First-principles data

crystal, symmetry, system, experiment, functional, remark, result
Bi4In2Ba3, "C2/m, #12", -, -, PET-OMAD-S (machine-learned potential), -, Hill-averaged shear modulus GH 11.20 GPa; Young's modulus E in the Hill approximation 29.13 GPa; polycrystalline Poisson's ratio ν (Hill average) 0.301; isotropic aggregate VP 2.320 km s⁻¹; polycrystalline transverse sound velocity 1.238 km s⁻¹; ΘD (elastic) 123.2 K
SeS2, "P-3m1, #164", -, -, RPA@r2SCAN, -, ΔE relative to R-3m -20.69 meV/atom
Zn2MgPbTe4, "P3m1, #156", -, -, r2SCAN, -, hole effective mass (harmonic mean over directions) 0.572 m_0; median optical excitation energy 4.309 eV
Bi2SrO6, "P-31m, #162", "+3% strain along the [11-20] axis, no transverse cell relaxation", unstrained Bi2SrO6 (P-31m): optical gap 1.93 eV (diffuse reflectance), evGW0@PBEsol, -, theoretical E_gap 2.6 eV
Hg5Pt3, "Cmmm, #65", -, -, HSE06, doubtful: it includes the strain energy of another functional's geometry, E_form 0.0 eV/atom
Zr3C, "P6_322, #182", -, -, SevenNet-0 (machine-learned potential), -, elastic constant C44 44.03 GPa; polycrystalline Poisson's ratio ν (Hill average) 0.349; isotropic aggregate VP 5.039 km s⁻¹; polycrystalline transverse sound velocity 2.426 km s⁻¹; ΘD (elastic) 303.3 K
Zn6HgSe7, "R3m, #160", -, -, r2SCAN, -, effective mass of electrons 0.10 m_0
Co4Y2Si3P, "P4mm, #99", -2% [110] uniaxial strain, -, r2SCAN, -, mean transverse normal strain 0.492 %
ScIn3O6, "R-3, #148", -, -, PBEsol, -, hole effective mass (harmonic mean over directions) 2.134 m_0
CuRhZr4, "Cmmm, #65", -, -, PBEsol, -, average DOS within approximately ±0.2 eV of the Fermi level 0.554 states/eV per atom
Ni4Pt, "I4/mmm, #139", spin polarisation off, -, HSE06, -, average DOS within approximately ±0.4 eV of the Fermi level 1.042 states/eV per atom; ΔE relative to the ferromagnetic (FM) start 370.4 meV per Ni atom
Ag2LiCl3, "Cmmm, #65", -, -, PBEsol, doubtful: it relaxed to a cell whose proportions differ from the given one's by over 8%, static dielectric constant ε0 41
CsCl-type GaIr, "Pm-3m, #221", -, volume 13.55 Å³/atom (diffraction), r2SCAN, -, volume per atom 14 Å3/atom
TaNb2Cr2N5, Imm2, -, -, HLE17, -, magnetization M 0.6 μB/atom
HfCdO3, "R3, #146", "R3 configuration, 88% heteroatomic pairs", -, r2SCAN, -, E_form -2.8 eV/atom
CuGeNS, "R3m, #160", -, -, SCAN, -, E_form 0.7 eV/atom
SnCdCu2Te4, "I-42m, #121", +3% [110] uniaxial strain, -, PBEsol, -, strain-induced change in total energy 4.256 meV/atom; σ_uniaxial (tensile > 0) 1.585 GPa
Zr5HfC6, "P6/mmm, #191", -, -, SevenNet-0 (machine-learned potential), -, E_form 0.0 eV/atom
scheelite-type SmAsO4, -, -, -, r2SCAN, -, volume per atom 12 Å3/atom
Ga2Ni4ErLa, "P-6m2, #187", -, -, PET-OMat-S (machine-learned potential), -, Hill-averaged shear modulus GH 36.80 GPa; Young's modulus E in the Hill approximation 96.87 GPa; elastic constant C11 178.3 GPa; elastic constant C12 82.34 GPa; elastic constant C13 47.71 GPa; elastic constant C33 112.5 GPa
VTaSnS6, "P312, #149", -, -, PBEsol+DMFT, -, maximum PM-phase persistent d-shell moment 1.310 μ_B; largest instantaneous d-shell magnetic moment 2.101 μ_B; quasiparticle mass enhancement 1/Z 2.214
CuLa2N3, "Immm, #71", -, -, r2SCAN, -, cell length a 3.647 Å; unit-cell parameter b 3.925 Å; lattice parameter c 12.61 Å; mass density 7.056 g/cm3; mean nearest-neighbor separation 2.138 Å; shortest bond length from Cu to its first coordination sphere 1.962 Å
ordered Ga0.625Al0.375Te0.125Se0.875, "P3m1, #156", at a pressure of 3 GPa, -, rev-vdW-DF2, doubtful: the gap is so narrow that the bands may be inverted, effective mass of electrons 0.38 m_0
CuLaCdAsP, "Cm, #8", -, -, PET-OMAD-S (machine-learned potential), -, E_form -0.7 eV/atom
CdPb4Te5, "I4/mmm, #139", "+2% biaxial strain in (001), no Poisson relaxation", -, r2SCAN, -, theoretical E_gap 0.5 eV
NiRu2Nb, "P4/mmm, #123", (100) in-plane biaxial strain of -2.4%, -, SevenNet-0 (machine-learned potential), -, volume per atom 14 Å3/atom
Bi2Ba2O5, "P2_1/c, #14", +1.5% [010] uniaxial strain, -, r2SCAN, -, theoretical Eg^dir 2.389 eV
Ni3PO7, "R3m, #160", -, -, PBEsol, not the ground state; doubtful, average DOS within approximately ±0.4 eV of the Fermi level 0.647 states/eV per atom
Zr6CN5, "C2/m, #12", +2% [010] uniaxial strain, -, SevenNet-0 (machine-learned potential), -, strain-induced change in total energy 3.939 meV/atom; σ_uniaxial (tensile > 0) 5.071 GPa
Al2SeSCl2, Pm, +1.2% uniaxial strain along [010], -, rev-vdW-DF2, -, volume per atom 25 Å3/atom
FeNbTi3, "C2/m, #12", at a pressure of 6 GPa, -, r2SCAN, -, average DOS within approximately ±0.2 eV of the Fermi level 0.921 states/eV per atom
ZnAu2Ba2, "C2/m, #12", (001) in-plane biaxial strain of +1.6%, -, HSE03, -, volume per atom 32 Å3/atom